| Crystal | Symmetry | Case | measured | Method | Result |
|---|---|---|---|---|---|
| Ca2H2ClBr | P4mm | - | - | PBE+D3(BJ) | a 3.800 Å; unit-cell edge length c 7.273 Å |
| full-Heusler VFe₂Al | - | manganese-for-iron substitution, site fraction 1/16 | - | PBEsol | a 5.645 Å; average bond length at the dopant site (8 nearest neighbors) 2.441 Å; volume change per atom 0.274 % |
| Cu2ZnSnSe4 | I-42m | Pt substituting for Cu, 25% Pt | - | PBEsol | a 5.663 Å; unit-cell edge length c 11.52 Å; average bond length at the dopant site (4 nearest neighbors) 2.446 Å; volume change per atom 1.659 % |
| orthorhombic cobalt ditelluride | #58 | - | a = 5.318, b = 6.319, c = 3.886 Å (single crystal, 293 K, single-crystal X-ray diffraction, on the paper's own axes) | PBEsol | a 5.261 Å; length of lattice vector b 6.190 Å; unit-cell edge length c 3.862 Å |
| BiSbSe2I2 | Pmn21 | As substituting for Se (next to 1 Bi and 2 Sb), 1 in 8 | - | PBE+D3(BJ) | a 4.128 Å; length of lattice vector b 8.676 Å; unit-cell edge length c 10.46 Å; average bond length at the dopant site (3 nearest neighbors) 2.772 Å; volume change per atom -0.350 % |
| tetragonal germanium(IV) oxide | #141 | - | - | PBE | a 3.768 Å; unit-cell edge length c 9.199 Å |
| CaIrO3-type magnesium metagermanate | - | - | - | PBEsol | a 2.820 Å; length of lattice vector b 9.364 Å; unit-cell edge length c 6.940 Å |
| tetragonal VNbO₄ | #109 | - | - | PBEsol | a 6.625 Å; unit-cell edge length c 5.891 Å; D_calc 5.339 g/cm3; mean nearest-neighbour distance 1.950 Å; average distance between Nb and its 6 nearest neighbours 1.997 Å |
| orthorhombic TiSiGe | #22 | niobium-for-titanium substitution (next to 4 Ge and 6 Si), with 25% niobium | - | PBE | a 4.934 Å; length of lattice vector b 8.477 Å; unit-cell edge length c 8.742 Å; average bond length at the dopant site (10 nearest neighbors) 2.759 Å; volume change per atom 0.605 % |
| SrCd | Pm-3m | - | a = 4.011 Å (CsCl type) | PBEsol | a 3.983 Å |
| rhombohedral FePt₂Ni₂ | #166 | - | - | PBEsol | a 2.644 Å; unit-cell edge length c 31.63 Å; D_calc 14.65 g/cm3; mean nearest-neighbour distance 2.517 Å; smallest interatomic separation 2.439 Å |
| MnCoGe | P63/mmc | - | a = 4.087, c = 5.316 Å (hexagonal Ni2In-type, X-ray diffraction) | PBEsol | a 4.023 Å; unit-cell edge length c 5.028 Å; D_calc 8.787 g/cm3; mean nearest-neighbour distance 2.387 Å; smallest interatomic separation 2.323 Å |
| trigonal Ta₆C₂N | #149 | selenium-for-carbon substitution (site 1 of 2), site fraction 1/6 | - | r²SCAN | a 5.442 Å; unit-cell edge length c 4.978 Å; average bond length at the dopant site (6 nearest neighbors) 2.406 Å; volume change per atom 4.308 % |
| orthorhombic ordered NaCl₀.₇₅Br₀.₂₅ | #71 | at a (100) biaxial strain of -0.75% | - | PBE | a 5.738 Å; length of lattice vector b 5.803 Å; unit-cell edge length c 11.45 Å |
| tetragonal ordered Cu₂Sb₀.₅As₀.₅ | #99 | phosphorus-for-arsenic substitution, site fraction 1/4 | - | PBE | a 3.930 Å; unit-cell edge length c 6.017 Å; average bond length at the dopant site (9 nearest neighbors) 2.598 Å; volume change per atom -0.882 % |
| Mg6S4TeSe | P3 | Ag substituting for Mg (next to 4 S), 16.7% Ag | - | PBEsol | a 7.138 Å; unit-cell edge length c 6.712 Å; average bond length at the dopant site (4 nearest neighbors) 2.506 Å; volume change per atom 0.201 % |
| BiSbSeTe₂ | - | two-dimensional (2D) nanosheet | - | PBEsol | a 4.200 Å; length of lattice vector b 7.290 Å; z_max − z_min of the atomic positions 7.154 Å |
| monoclinic PbGe₅ | #4 | - | - | PBEsol | a 6.047 Å; length of lattice vector b 6.075 Å; unit-cell edge length c 7.390 Å; D_calc 6.978 g/cm3; mean nearest-neighbour distance 2.536 Å; lattice angle β of the conventional cell 90.62 ° |
| rhombohedral ScInO₃ | #161 | - | - | PBEsol | a 5.402 Å; unit-cell edge length c 14.42 Å |
| NbMo2 | - | (10-10) film, about 12 Å thick ({211} on the underlying cubic axes) | - | PBEsol | a 2.768 Å; length of lattice vector b 4.468 Å; mean nearest-neighbour distance 2.614 Å; z_max − z_min of the atomic positions 9.927 Å |
| B-Ta2O5 | C2/c | - | a = 12.785, b = 4.854, c = 5.528 Å (X-ray powder diffraction, on the paper's own axes); Ta2O5 (L (β), orthorhombic, P21212): density 8.31 g/cm³ (11-fold superstructure cell, X-ray density) | r²SCAN | a 12.85 Å; length of lattice vector b 4.873 Å; unit-cell edge length c 5.542 Å; D_calc 8.714 g/cm3; mean nearest-neighbour distance 1.896 Å; lattice angle β of the conventional cell 103.8 ° |
| β-silver monoiodide | - | zinc-for-silver substitution, with 25% zinc | - | PBEsol | a 4.701 Å; unit-cell edge length c 7.040 Å; average bond length at the dopant site (4 nearest neighbors) 2.787 Å; volume change per atom 0.511 % |
| orthorhombic dilithium cuprate | #71 | - | a = 2.841, b = 3.632, c = 9.324 Å (diffraction, on the paper's own axes) | PBEsol | a 2.883 Å; length of lattice vector b 3.690 Å; unit-cell edge length c 9.149 Å |
| hexagonal NbWSe₄ | #187 | bismuth-for-tungsten substitution, site fraction 1/4 | - | r2SCAN+D3(BJ) | a 3.490 Å; unit-cell edge length c 12.78 Å; average bond length at the dopant site (6 nearest neighbors) 2.769 Å; volume change per atom 5.591 % |